First-principles data

Crystal & Symmetry & System & Theory & Remark & Result & experiment \\
\hline
La8As3P3N & R-3m & S atom occupying a P lattice site, 1 out of 6 & hybrid DFT (HSE06) & - & density of states within about 0.4 eV of the Fermi energy 0.501 states/eV per atom & - \\
SnNi3 & P6_3/mmc & Zn atom occupying a Sn lattice site, 1 out of 6 & DFT (PBEsol) & doubtful: the average over energy may be far from the value at the Fermi level itself, and can even change the other way & density of states within about 0.4 eV of the Fermi energy 0.988 states/eV per atom & - \\
Sn2CuLa8(010) surface & P-1 & 19.3 Å thin film & SG4 & - & density of states within about 0.2 eV of the Fermi energy 1.066 states/eV per atom & - \\
Nb2Pd9In & P4/mmm & Pt substituting for Pd (site 4 of 4), 1 in 18 & DFT (PBEsol) & - & energy of substitution -0.2 eV & - \\
NaKC2 & Pnma & - & DFT (PBEsol) & - & volume per atom 19 Å^3/atom & - \\
Sc4SeS3 & Pm-3m & neutral missing Sc atom (next to 4 S and 2 Se), 32-site supercell & DFT (r2SCAN) & - & mean radial displacement of the defect's first coordination shell (positive outward) -0.017 angstrom; largest atomic shift in the host crystal 0.114 angstrom & - \\
TaHf2Si2(100) surface & P4/mbm & 16.9 Å thin film & rMS-RPBEl & - & density of states within about 0.2 eV of the Fermi energy 0.606 states/eV per atom & - \\
Mo2W3 & Fmmm & - & DFT (r2SCAN) & - & length of lattice vector a 3.164 angstrom; unit-cell parameter b 4.491 angstrom; length of lattice vector c 22.34 angstrom; D_calc 15.56 g/cm3; average distance from each atom to its closest neighbor 2.736 angstrom; minimum nearest-neighbour distance 2.735 angstrom & - \\
SnInLaCa & F-43m & neutral native Sn interstitial, 32-atom supercell, elemental reference states & DFT (r2SCAN) & doubtful & E_form 1.0 eV & - \\
fergusonite lutetium tantalate & C2/c & H atom occupying an O lattice site (3-fold site), 6.25% H-doped & DFT (PBEsol) & - & net magnetic moment of the simulation cell (spin only) 1 μ_B; largest local magnetic moment (spin contribution) 0.532 μ_B & - \\
Ge2Se3 & R-3m & P atom occupying a Se lattice site (6-fold site), 1 out of 21 & rVV10 & - & energy of substitution 0.8 eV & - \\
beta-nickel pyrophosphate(110) surface & - & 9.9 Å thin film & MACE-MPA-0 (machine-learned potential) & not the ground state & surface energy σ 0.5 J/m2 & - \\
InAu4Sc5(101) surface & P4/mmm & 6.6 Å thin film & hybrid DFT (HSE06) & doubtful: it includes the strain energy of another functional's geometry & surface energy σ 1.4 J/m2 & - \\
In4RuLa & - & (001)-oriented slab, roughly 15 angstroms thick, using the ordered phase's crystallographic axes, outermost indium atoms replaced by aluminum & DFT (r2SCAN) & - & vacuum work function 3.3 eV & - \\
TiNbGaC & P63mc & neutral Ti-on-Nb antisite, 32-atom cell, from the pure elements & PET-OMat-S (machine-learned potential) & - & E_form -0.3 eV & - \\
NbTiGe(100) surface & I4/mmm & 11.2 Å thin film & DFT (r2SCAN) & - & vacuum work function 4.0 eV & - \\
SrGd2Al2O7 & I4/mmm & neutral Sr vacancy, 48-atom cell & DFT (r2SCAN) & - & net magnetic moment of the simulation cell (spin only) 54 μ_B; largest local magnetic moment (spin contribution) 6.919 μ_B & - \\
TlNa2As & P2_1/m & neutral Na on the Tl site, 32-atom supercell, elemental reference states & DFT (PBEsol) & - & E_form -0.2 eV & - \\
germanium dioxide & Pna2_1 & - & hybrid DFT (HSE06) & - & length of lattice vector a 5.237 angstrom; unit-cell parameter b 7.224 angstrom; length of lattice vector c 5.130 angstrom; D_calc 3.581 g/cm3; average distance from each atom to its closest neighbor 1.738 angstrom; minimum nearest-neighbour distance 1.738 angstrom & GeO2 (α, tetragonal, P42/mnm): density = 6.239 g/cm³ (293 K) \\
NbAs2 & C2/m & - & DFT (r2SCAN) & - & length of lattice vector a 9.371 angstrom; unit-cell parameter b 3.416 angstrom; length of lattice vector c 7.835 angstrom; D_calc 7.386 g/cm3; average distance from each atom to its closest neighbor 2.608 angstrom; conventional unit cell angle β 119.5 deg & a = 9.356, b = 3.383, c = 7.797 Å (powder X-ray diffraction, on the paper's own axes), density = 7.41 g/cm³ (monoclinic) \\
Cu2MgBa & P6_3/mmc & Mn atom occupying a Cu lattice site, 1 out of 16 & DFT (r2SCAN) & - & length of lattice vector a 4.559 angstrom; length of lattice vector c 11.22 angstrom; average distance from the impurity site to the 6 nearest atoms 2.726 angstrom; change in average atomic volume 1.441 % & - \\
La3SeO3 & R-3 & - & DFT (PBEsol) & - & elastic constant C13 52.57 GPa; elastic constant C33 126.9 GPa; elastic constant C44 49.51 GPa; isotropic Poisson ratio (VRH) 0.283 & - \\
cesium hexafluorotitanate(110) surface & Fm-3m & 6.4 Å thin film & optB88-vdW & - & EA 3.1 eV & - \\
Ru3Al2B2 & Cmmm & - & hybrid DFT (HSE06) & - & density of states within about 0.4 eV of the Fermi energy 0.231 states/eV per atom & - \\